Simulation summary

Within r2SCAN, Mg<sub>4</sub>Pd<sub>3</sub>Bi (space group #123) is found to have a central 80% width of the occupied Pd d PDOS of 2.36 eV.
Within PBE+U, FeVO<sub>4</sub> (space group #82) is found to have a largest site-resolved magnetic moment of 3.68 μ_B, a magnetic polarization J of 0.00 T and an energy gain of the FM state over the most stable alternative spin configuration of -25 meV per magnetic atom. Measurements on FeVO4 (P-1) find an ordered moment of 4.51 μB (for Fe, the largest of three sites, along the ellipse's major axis, at 2 K, by neutron diffraction).
Within r2SCAN, MgZrF<sub>6</sub> (space group #44) is found to have a magnetic moment per atom of 0.00 μB/atom.
Within r2SCANh, Ca<sub>3</sub>MoO<sub>6</sub> (space group #148) is found to have an E<sub>f</sub> of -2.92 eV per atom.
Na<sub>2</sub>Si<sub>5</sub>B<sub>50</sub>O<sub>18</sub> (space group #1) was studied in r2SCAN+rVV10, where its E<sub>f</sub> equals -1.17 eV per atom.
Within the learned potential PET-MAD, at its own relaxed structure and not DFT's, KTl (space group #166) is found to have a MLIP-relaxed volume of 38.76 Å³/atom, an E<sub>f</sub> (MLIP energies, MLIP-relaxed geometries) of -0.104 eV per atom and a machine-learned force field energy above the hull of competing phases at MLFF-optimised geometries of 102 meV atom⁻¹. As measured, KTl (Cmce) has a formation enthalpy of -13.5 kcal/mol (298 K).
Within HSE06, Ag<sub>3</sub>Co(CN)<sub>6</sub> (space group #12) is found to have a calculated electronic band gap of 4.73 eV.
CaNiC<sub>2</sub> (space group #38) was studied in PBE, where its volume per atom equals 12.7 Å³/atom.
LiV3O4 (space group C2/m) was studied in r2SCAN+U, where its magnetic moment per atom equals 0.00 μB/atom.
CoNbCl6 (space group R-3) was studied in r2SCAN+U, where its E<sub>f</sub> equals -1.27 eV per atom.
Cs<sub>2</sub>NbVBr<sub>6</sub> (space group #164) was studied in r2SCAN+rVV10, where its largest site-resolved magnetic moment equals 2.41 μ_B, its magnetic polarization J equals 0.00 T and its energy gain of the FM state over the most stable alternative spin configuration equals -250 meV per magnetic atom.
K6AuO2I (space group Fm-3m) was studied in r2SCAN+rVV10, where its E<sub>f</sub> equals -1.12 eV per atom.
Within r2SCAN, Zr<sub>4</sub>Pt<sub>2</sub>N (space group #227) is found to have a ρ<sub>calc</sub> of 10.43 g cm⁻³, a decomposition energy ΔE<sub>d</sub> (compound minus competing phases) of 1 meV atom⁻¹, a cohesion energy of 6.87 eV per atom and an electronic DOS g(E<sub>F</sub>) of 0.20 per eV per atom.
Within r2SCAN+D4, C<sub>8</sub>H<sub>7</sub>ONS (space group #7) is found to have a volume per atom of 10.4 Å³/atom.
AgLuS2 (space group R-3m) was studied in PBE, where its ρ<sub>calc</sub> equals 5.57 g cm⁻³ and its cohesion energy equals 4.50 eV per atom.
Within r2SCAN, Rb<sub>3</sub>CuZrS<sub>4</sub> (space group #8) is found to have a magnetic moment per atom of 0.00 μB/atom.
CsLuSeBr2 (space group Pnma) was studied in HSE06, where its calculated E<sub>g</sub>^dir equals 3.87 eV.
Within r2SCAN, KLa2CuS6 (space group C2/c) is found to have a volume per atom of 25.0 Å³/atom.
Within HSE06, CsLuF<sub>4</sub> (space group #164) is found to have a volume per atom of 18.1 Å³/atom.
Within r2SCAN+D4, Ac2GeI2 (space group R-3m) is found to have an E<sub>f</sub> of -1.44 eV per atom.
Within HSE06, LaLuO<sub>3</sub> (space group #167) is found to have a calculated E<sub>g</sub>^dir of 5.68 eV and a ρ<sub>calc</sub> of 8.11 g cm⁻³. When LaLuO3 (perovskite, Pnma) is measured, the optical gap is 5.6 eV.
LuPt<sub>2</sub> (space group #227) was studied in r2SCAN, where its ρ<sub>calc</sub> equals 17.28 g cm⁻³, its decomposition energy ΔE<sub>d</sub> (compound minus competing phases) equals 71 meV atom⁻¹, its cohesion energy equals 6.37 eV per atom and its electronic DOS g(E<sub>F</sub>) equals 0.64 per eV per atom.
Within r2SCAN, ZnInSnN<sub>3</sub> (space group #21) is found to have a volume per atom of 14.2 Å³/atom.
Within r2SCAN, Li5Mn2AgP4 (space group I-4) is found to have a ρ<sub>calc</sub> of 3.19 g cm⁻³, a decomposition energy ΔE<sub>d</sub> (compound minus competing phases) of 55 meV atom⁻¹, a cohesion energy of 3.18 eV per atom and an electronic DOS g(E<sub>F</sub>) of 0.22 per eV per atom.